Benchmark for CsCuS6 (P-1)

Band gap. Calculations give 2.03 eV with HSEsol, 1.01 eV with r²SCAN-L, 0.85 eV with DFT (PBEsol), 2.28 eV with DD-r²SCANH with spin-orbit coupling, on the r²SCAN+rVV10 structure, 0.79 eV with vdW-DF2, 0.82 eV with revPBE+D3, 1.13 eV with DFT (r2SCAN), 0.72 eV with DFT (LDA), 0.81 eV with vdW-DF-cx, 2.67 eV with DD-RSH-CAM with spin-orbit coupling, on the r²SCAN+rVV10 structure, 1.17 eV with DFT (PBE), 1.86 eV with hybrid DFT (HSE06), 0.79 eV with optB86b-vdW and 3.03 eV with PBE0. Measurements give 2.2 eV.

Volume. Calculations give 26.17 Å³/atom with r²SCAN0, 28.26 Å³/atom with vdW-DF2, 26.21 Å³/atom with DFT (r2SCAN), 29.18 Å³/atom with DFT (PBE), 24.03 Å³/atom with HSE06+D3, 24.87 Å³/atom with PBE+D3, 28.33 Å³/atom with hybrid DFT (HSE06), 24.73 Å³/atom with r²SCAN+rVV10, 24.92 Å³/atom with DFT (PBEsol), 25.21 Å³/atom with r²SCAN+D4, 22.84 Å³/atom with DFT (LDA), 25.36 Å³/atom with optB88-vdW, 28.22 Å³/atom with PBE0 and 25.34 Å³/atom with rVV10. Measurements give 25.24 Å³/atom (diffraction).